Formula	Symmetry	Case	experimental value	Theory	Remark	Result
beta-disodium disulfide	-	-	-	DFT (PBEsol)	doubtful	static dielectric constant 7.9
BaCa2Ti3O9	Cmmm, No. 65	-	-	r2SCAN meta-GGA	-	formation energy -3.43 eV per atom
Zr2Tl3Al3	P-4m2, No. 115	-	-	DFT-LDA	-	density of states within about 0.2 eV of the Fermi level 0.498 states/eV per atom
spinel Co2AlO4	-	-	-	DFT (PBE)	-	shear modulus (Hill average) 74.98 GPa; Young's modulus (Hill average) 199.3 GPa; elastic constant C11 278.1 GPa; elastic constant C12 152.1 GPa; elastic constant C44 84.19 GPa; largest spin moment on one atom 2.745 μB
Ge3As4	I-43d	+1.6% biaxial strain in the (001) plane	-	SevenNet-l3i5+D3(BJ) (machine-learned potential)	without LO-TO splitting	highest zone-center phonon 236 cm⁻¹
YGa2AlAs4	Pm, No. 6	-	-	DFT-LDA	-	volume 24.6 Å³ per atom
Ruddlesden-Popper distrontium stannate	I4/mmm, No. 139	-1.2% isotropic strain within the (100) plane	-	rigid-ion Morse (force field)	-	lowest optical phonon at the zone centre (negative if imaginary) 91.36 cm⁻¹
Mo4Re	C2/m	-1% biaxial strain in the (001) plane	-	PET-OMat-S (machine-learned potential)	-	energy relative to the unstrained cell 4.055 meV/atom; mean in-plane stress, positive in tension -4.198 GPa
Sc3AlN	Pm-3m	on the lattice of Sc3InN	unstrained Sc3AlN (cubic, Pm-3m): Young's modulus = 249 GPa	MACE-MPA-0 (machine-learned potential)	-	shear modulus (Hill average) 72.48 GPa; Young's modulus (Hill average) 170.0 GPa; elastic constant C11 158.4 GPa; elastic constant C12 50.73 GPa; elastic constant C44 88.45 GPa; Poisson's ratio (Hill average) 0.173
L10 CoPt	-	non-spin-polarized	CoPt (P4/mmm): a = 2.691, c = 3.684 Å (diffraction); CoPt (phase not stated): density = 15.74 g/cm³ (annealed, partially ordered)	DFT (PBEsol)	-	lattice constant a 2.649 Å; lattice constant c 3.592 Å; density 16.73 g/cm³; mean distance to the nearest neighbour 2.595 Å
Sn5ZnSSe5	Pm, No. 6	-	-	DFT (PBE)	-	density 5.118 g/cm³; mean distance to the nearest neighbour 2.657 Å; lattice constant a 8.492 Å; lattice constant b 4.113 Å; lattice constant c 10.46 Å; β of the conventional cell 105.3 °
Rb3LiGe4	Pnma, No. 62	using the K3LiGe4 cell parameters	-	DFT (PBEsol)	-	electron effective mass 0.35 electron masses
RhCu2Al6	P2/m, No. 10	-	-	r2SCAN meta-GGA	-	volume 16.2 Å³ per atom
GdW2BSi	Cmcm, No. 63	-	-	PBE+U	-	volume 17.2 Å³ per atom
TaNiAgZn	P4mm, No. 99	at a pressure of 8 GPa	-	WC	-	density of states within about 0.2 eV of the Fermi level 0.731 states/eV per atom
MnFeNi6	P4/mmm	+1% uniaxial strain along [001]	-	DFT-LDA	-	lattice constant a 4.874 Å; lattice constant c 3.490 Å; density 9.273 g/cm³; mean distance to the nearest neighbour 2.429 Å; shortest distance from Ni to its first shell of neighbours 2.420 Å; longest distance from Ni to its first shell of neighbours 2.461 Å